Formula; Space group; System; Functional; Remark; Result; experiment
AlV3; #123; (110) facet, 10.8 Å thick film; r2SCAN meta-GGA; -; surface energy γ 2.51 J/m^2; -
CaRhSn2; -; film, in (001) orientation,, ca. 15 Å thick, outermost tin exchanged for indium; HSE06 hybrid DFT; -; WF 3.96 eV; -
Cl2CrF; #71; -; GW (G₀W₀@r2SCAN); -; "theoretical widest DOS gap near the Fermi level E_F 4.294 eV; theoretical electronic gap between occupied and empty levels 4.294 eV"; -
ordered WSe0.5Te1.5; #10; -; HSE06 hybrid DFT; -; "theoretical minimum direct energy gap 1.318 eV; hole eff. mass (directional harmonic avg.) 1.201 mₑ"; -
pentavanadium octasulfide (V5S8); #12; zinc substituting for sulfur (site 2 of 3), on 1 of 16 sublattice sites; r2SCAN meta-GGA; doubtful; "lattice parameter a 11.32 angstrom; length of lattice vector b 6.755 angstrom; c-axis length 8.048 angstrom; average distance from the impurity site to the 3 nearest atoms 2.736 angstrom; volumetric strain based on volume per atom 1.306 %"; -
A15 Mo3Pt; #223; -; r2SCAN meta-GGA; -; volume per atom 15.5 A^3/atom; volume 15.50 Å³/atom (diffraction)
Mg2OSc6; #225; (111) facet, 5.2 Å thick film; DFT (PBEsol); -; surface energy γ 1.31 J/m^2; -
Br6CsGeSb; #149; (11-20) facet, 10.8 Å thick film; DFT (PBEsol); -; EA 3.86 eV; -
Ti2MoBi; P4/mmm; -; SG4; -; D(E) averaged from about 0.4 eV below to about 0.4 eV above E_F 0.762 states/eV per atom; -
Br6CaPb2; -; nanosheet; DFT (PBEsol); -; EA 3.84 eV; -
BiIn2O2; #69; -; r2SCAN meta-GGA; -; D(E) averaged from about 0.4 eV below to about 0.4 eV above E_F 0.293 states/eV per atom; -
Ag5Pt7; #25; neutral platinum on the silver site (next to 5 Ag and 7 Pt), supercell of 36 atoms, under platinum-rich conditions; MACE-MPA-0 (machine-learned potential); -; E_form 0.17 eV; -
N3SiTi4; #194; -; PET-MAD-S 1.6 (machine-learned potential); -; "elastic stiffness c44 167.8 GPa; polycrystalline Poisson's ratio ν (Hill average) 0.236"; -
CoI3; R-3; sheet, 3 layers; r2SCAN meta-GGA; -; IP 5.71 eV; -
RhSbSe4; #12; nanosheet, 4-layer slab; rVV10; -; cleavage energy E_cl 0.46 J/m^2; -
bismuth indate (BiInO3); #62; -; vdW-DF3-opt2; -; theoretical band-gap energy 2.44 eV; -